## TlAgTe in Pnma, (010) face, 9.9 Å thick
HSE06@PBE results
CBM depth below vacuum: 3.38 eV

## wurtzite indium monophosphide in P6$_3$mc, (10$\bar{1}$0) face, 7.3 Å thick
revPBE+D3(BJ) results
CBM depth below vacuum: 3.77 eV
experimental value: InP (zincblende, F-43m): electron affinity 4.38 eV

## HfO2 in P42/nmc, (100) surface, 3.6 Å film
DFT (r2SCAN) results
CBM depth below vacuum: 1.96 eV
experimental value: HfO2 (phase not stated): electron affinity 2.5 eV

## NaCl-type baria, (110) face, 6.0 Å thick
DFT (PBE) results
CBM depth below vacuum: 1.65 eV
experimental value: BaO (Fm-3m): electron affinity 1 eV (single crystal, approximate value, optical)

## SnHfO$_4$, film, in (010) orientation,, film thickness ca. 7 Å, Miller indices {100} in the underlying tetragonal lattice, Se substitution at the outermost O positions
PW91 results
CBM depth below vacuum: 5.22 eV

## LaBC in I4mm, (100) face, 8.0 Å thick
DFT (r2SCAN) results
CBM depth below vacuum: 1.34 eV

## ordered MoS$_{0.5}$Se$_{1.5}$ in P2/m, 2D slab, 2 layers thick
DFT (LDA) results
CBM depth below vacuum: 4.14 eV

## 2H-tungsten(IV) telluride, 2D slab, 4 layers thick
revPBE results
CBM depth below vacuum: 3.53 eV